r2SCAN predicts that Mg9GaO8 (space group P-3m1, No. 164) has a shear modulus of 111 GPa and a Young's modulus of 264 GPa.
HSE06 predicts that KBe4AlAsP3 (space group Imm2, No. 44) has a calculated least direct gap of 1.44 eV.
G₀W₀@r2SCAN predicts that Ba2HfNbO6 (space group Fm-3m, No. 225) (start: r²SCAN) has a quasiparticle weight Z at the Fermi level by G0W0 from r2SCAN of 0.60, a narrowing of the bands at the Fermi level by G0W0 from r2SCAN of 12 % and an occupied bandwidth by G0W0 from r2SCAN of 0.55 eV.
DD-r2SCANH with spin-orbit coupling gives Cs3KHf2O6 (space group P-1) an excess of the least direct gap over the band gap by DD-r2SCANH of 0.02 eV.
r2SCAN gives ZrTi4C5 (space group R-3m) a formation energy of -0.9 eV per atom.
r2SCAN gives Ra2Pd2Au (space group Cmcm) a shear modulus of 16 GPa and a Young's modulus of 44 GPa.
r2SCAN predicts that CaCu2Ga8 (space group I4/mmm, No. 139) has a spin polarisation of the current, negative for the minority spin of 0.00 %, a lowest plasma frequency of any direction of 4.17 eV, a highest plasma frequency of any direction of 6.30 eV, a resistivity times mean free path of 15.2 10⁻¹⁶ Ω m², a resistivity times mean free path, along the best axis of 12.7 10⁻¹⁶ Ω m² and a resistivity times mean free path, along the worst axis of 24.5 10⁻¹⁶ Ω m².
Experiment gives Mg2BN2Cl (Pbca) a volume of 14.26 Å³/atom (diffraction). HSE06 gives Mg2BN2Cl (space group P-6m2) a volume of 13 Å³ per atom.
r2SCAN+rVV10 gives Dy2H4S (space group R-3m) a formation energy of -1.2 eV per atom.
r2SCAN+U predicts that chromium tantalate (space group P-42_1m, No. 113) has a density of 7.54 g/cm³ and an energy above competing phases of -27 meV/atom.
r2SCAN predicts that Sr4CdSi7 (space group R3, No. 146) has a net magnetic moment of 0.0 μB per atom.
r2SCAN+U gives Ca4FeAl5Si6O24(OH)2 (space group Pm, No. 6) a net magnetic moment of 0.0 μB per atom.
r2SCAN gives scandium arsenate (space group Cmmm, No. 65) a formation energy of -2.3 eV per atom.
r2SCAN predicts that Tl2GaGe3SiBO12 (space group I-4) (remark: with spin-orbit coupling) has an energy above competing phases of 32 meV/atom.
HSE06 predicts that Ba2BiO2(AsO4) (space group Cmc2_1, No. 36) has a calculated band gap of 4.1 eV.
r2SCAN predicts that a (10-11)-oriented surface of hexagonal zirconium monoxide has a work function of 3.1 eV.
r2SCAN gives the (101) surface of Pt3Al4Si4 (space group Ibam) a surface energy of 1.1 J/m².
r2SCAN+U gives CsBaCuO2 (space group Pnma) a density of 5.41 g/cm³ and an energy above competing phases of 5 meV/atom.
BSE on r2SCAN gives BiNOF6 (space group P-1, No. 2) a linear dichroism of the O K edge of 15.02 Mb and a depth of the O K edge's first peak under the conduction band by the Bethe-Salpeter equation of 6.9 eV.
r2SCAN+U predicts that FeAlTiO5 (space group Cmc21) has a share of the positive part of the expansion at 300 K that modes with a negative Grüneisen parameter cancel, by r2SCAN+U of 0.00 % and a mean linear thermal expansion at 300 K in the full quasi-harmonic approximation by r2SCAN+U of 5.6 10⁻⁶/K.
HSE06 predicts that Sr2Bi2O5 (space group Pnma, No. 62) has a highest vibration at Γ, without the longitudinal shift, in HSE06 of 680 cm⁻¹, a strength of the strongest infrared line in HSE06 of 1614 km/mol per formula unit, a strength per volume of all the infrared lines in HSE06 of 32.34 km/mol per Å³, a share of the strongest infrared line in the strength of all, in HSE06 of 29 % and a frequency of the strongest infrared line in HSE06 of 533 cm⁻¹.
r2SCAN gives the (150) surface of Lu3SnSe2 (space group Immm) a work function of 3.1 eV.
r2SCAN+rVV10 gives a (001)-oriented surface of K3Mo2O7 (space group I4/mmm, No. 139) a work function of 1.9 eV.
r2SCAN gives TeSeO4 (space group Cc, No. 9) an electronic permittivity by r2SCAN of 4.46.
r2SCAN gives Pt2HfO6 (space group P-31m, No. 162) a share of the positive part of the expansion at 300 K that modes with a negative Grüneisen parameter cancel, by r2SCAN of 2 % and a mean linear thermal expansion at 300 K in the full quasi-harmonic approximation by r2SCAN of 3.9 10⁻⁶/K.
HSE06+D3 predicts that chalcopyrite lithium aluminum telluride has a calculated band gap of 2.9 eV.
In experiments on MnTiO3 (R3c), the ordered moment is 3.9 μB (for Mn, 2 K, neutron diffraction). r2SCAN+U gives LiNbO3-type manganese titanate a largest atomic moment of 4.17 μB, a magnetisation of 0.00 T and a lead of parallel spins over the best other order of -21 meV per magnetic atom.
r2SCAN+U predicts that Tl4TiSnO6 (space group Pmn2_1, No. 31) has a net magnetic moment of 0.0 μB per atom.
r2SCAN+rVV10 predicts that Rb2KBi2ScS6 (space group P-3m1, No. 164) has a net magnetic moment of 0.0 μB per atom.
phonons alone in r2SCAN, at 300 K gives V2C (space group P-3m1) a mean free path of electrons at 300 K in r2SCAN, with any correction for spin-orbit coupling of 10.5 nm and a phonon-limited resistivity at 300 K of 24.18 μΩ cm.
r2SCAN's bands fitted to HSE06's (with spin-orbit coupling) predicts that hR24-tungsten triboride (temperature: 600, bands: hse06, doping: 20) has a band gap of the bands used, in HSE06 with spin-orbit coupling, negative for an overlap of -1.16 eV.
r2SCAN predicts that CsMg6Al5Te14 (space group P1, No. 1) has a net magnetic moment of 0.0 μB per atom.